Computed values

| compound | symmetry | system | method | computed minimum direct band gap [eV] | expt. |
|---|---|---|---|---|---|
| Sr2PbO4-type SnCd2O4 | - | - | r2SCANh | 1.99 | - |
| Nb3Se5Cl7 | P2_1/m | using the r2SCAN-rVV10 relaxed structure | r2SCANh | 1.97 | band gap 1.49 eV (monoclinic, 300 K) |
| YSAG (Al3Sc2Y3O12) | - | - | r2SCAN0 | 7.27 | band gap 6.0 eV (garnet, 298 K) |
| CuBaSeF | P4/nmm | structure relaxed at the r²SCAN level | r2SCAN0 | 3.48 | band gap 3.0 eV (298 K, bulk sample, undoped) |
| dimorphite (As4S3) | Pnma | - | vdW-DF2 | 1.95 | - |
| MgAl2O4 spinel | Fd-3m | - | HSE06+D3 | 7.46 | - |
| Ga4SnS7 | Pc | on the r2SCAN structure | TASK | 3.65 | band gap 3.1 eV |
| Sn3ZnCs2Se8 | P2_12_12_1 | using the r2SCAN-rVV10 relaxed structure | CAM-B3LYP | 4.50 | band gap 2.12 eV (orthorhombic) |